First-principles data

At the r²SCAN+D3(BJ) level, trigonal Zr2SnSSe5 in P3m1 shows a formation energy of -1.2 eV per atom.
According to r2SCAN meta-GGA, tetragonal SrCd3S4 in P4/mmm has a mass density of 5.170 g cm⁻³, an average nearest-neighbor distance ⟨dNN⟩ of 2.682 angstrom, a length of lattice vector a of 4.015 angstrom, a unit-cell parameter c of 11.02 angstrom and a mean Cd-site bond distance (CN = 6) of 2.794 angstrom.
According to r²SCAN+D3(BJ), monoclinic Sb3AsS2Se4 in Cm has a length of lattice vector a of 19.16 angstrom, a b lattice parameter of 3.905 angstrom, a unit-cell parameter c of 6.872 angstrom, a mass density of 5.336 g cm⁻³, an average nearest-neighbor distance ⟨dNN⟩ of 2.642 angstrom and an angle between the a and c axes of the conventional cell of 96.94 deg.
At the r2SCAN meta-GGA level, trigonal Ta2CO in P3m1 (on the lattice of Ta2CN) shows a DOS within ~0.2 eV of EF of 0.148 states/eV per atom, an intraband plasma frequency ωp (isotropic average) of 2.640 eV, an in-plane Drude plasma frequency of 3.006 eV, an intraband plasma energy for polarisation parallel to the c axis of 1.685 eV, a product of resistivity and electron mean free path, averaged over directions of 41.88 10⁻¹⁶ Ω m² and an ab-plane ρ × λ of 33.30 10⁻¹⁶ Ω m².
According to DFT (PBEsol), monoclinic Au2In2S3Se in C2 (remark: doubtful) has a hole eff. mass (directional harmonic avg.) of 0.933 m0.
According to SCAN0, monoclinic LaAlTe2 in Pm (-3.6% uniaxial strain along [001], other dimensions held) has a theoretical direct band gap of 1.522 eV.
According to PET-OMAD-S (machine-learned potential), tetragonal HfFeGa5 in P4/mmm (-1.2% uniaxial strain along [100]) (remark: without LO-TO splitting) has a highest Γ-point phonon frequency of 305 cm-1.
At the HSE06 hybrid DFT level, orthorhombic SnPtS4 in Imma shows a theoretical band gap of 1.6 eV.
According to SCAN, Ba2CuSi in R3m has a DOS within ~0.2 eV of EF of 0.625 states/eV per atom and a Fermi-surface average of vF of 3.152 10⁵ m/s.
At the vdW-DF2 level, MgScCo3Ni in R3m shows a DOS within ~0.4 eV of EF of 0.970 states/eV per atom, a spin polarisation of the electronic states near the Fermi level of -44.85 % and a largest atomic spin magnetic moment of 1.222 Bohr magnetons.
According to r2SCAN meta-GGA, NbCoPdSi2 in I-4m2 has a formation energy of -0.4 eV per atom.
At the r2SCAN meta-GGA level, tetragonal LiYS2 in I41/amd (+1.6% biaxial strain in the (001) plane) shows an E(ε) − E(0) of 5.261 meV atom⁻¹ and an average in-plane stress (tensile positive) of 2.471 GPa.
At the MACE-MPA-0 (machine-learned potential) level, Sc2HfAu in P4/mmm shows a polycrystalline shear modulus in the Voigt-Reuss-Hill approximation of 35.15 GPa, an E_Hill of 92.25 GPa, an elastic stiffness constant C11 of 134.9 GPa, an elastic stiffness constant C12 of 47.47 GPa, an elastic stiffness constant C13 of 69.33 GPa and an elastic stiffness constant C33 of 97.76 GPa.
According to DFT (PBEsol), tetragonal HfZr5N6 in P4/mmm has a min. optical phonon freq. at Γ (imag. as negative) of 88.06 cm-1, a basal-plane ρe-ph at 300 K of 11.30 uOhm cm, a phonon-limited resistivity along the c axis at 300 K of 13.84 uOhm cm, an electron-phonon mass enhancement parameter λ of 0.678 and an electron mean free path at 300 K of 6.024 nm.
According to r2SCAN meta-GGA, orthorhombic Sc4GaN5 in Immm has a V/N of 11 Å^3/atom.
According to HSE06 hybrid DFT, triclinic BaAu2SiTe3Se in P1 (+1.6% uniaxial strain along [100]) has a V/N of 33 Å^3/atom.
According to PET-MAD-S 1.6 (machine-learned potential), TaNb2Au6 in R-3m (at 4 GPa) has a V/N of 17 Å^3/atom.
According to HSE06 hybrid DFT, cubic Ta2NbIr in Fm-3m has a min. optical phonon freq. at Γ (imag. as negative) of 147.3 cm-1.
At the r2SCAN meta-GGA level, trigonal ZnSe in P3m1 (remark: without LO-TO splitting) shows a highest Γ-point phonon frequency of 246 cm-1. As measured, ZnSe (zinc blende, F-43m) has a highest zone-centre phonon of 205 cm⁻¹ (powder, 300 K, Raman scattering).
At the DFT (PBEsol) level, orthorhombic Lu2InGe in Amm2 shows a Voigt-Reuss-Hill Poisson ratio ν_VRH of 0.258, a polycrystalline P-wave velocity of 3.802 km/s, an aggregate shear-wave velocity VS of 2.171 km/s and a θD^el of 252.5 K.
According to DFT-LDA, tetragonal RuRh2Al3 in P4/mmm has a DOS within ~0.2 eV of EF of 0.265 states/eV per atom.
At the r2SCAN meta-GGA level, Ta2NbRh in P4/mmm shows a V/N of 17 Å^3/atom.
According to r2SCAN meta-GGA, monoclinic Ca2Mg2Si3Ge3 in Pm has a theoretical band gap of 0.0 eV.
At the B3PW91 level, CdZnHg2STe3 in Amm2 shows a theoretical band gap of 1.0 eV.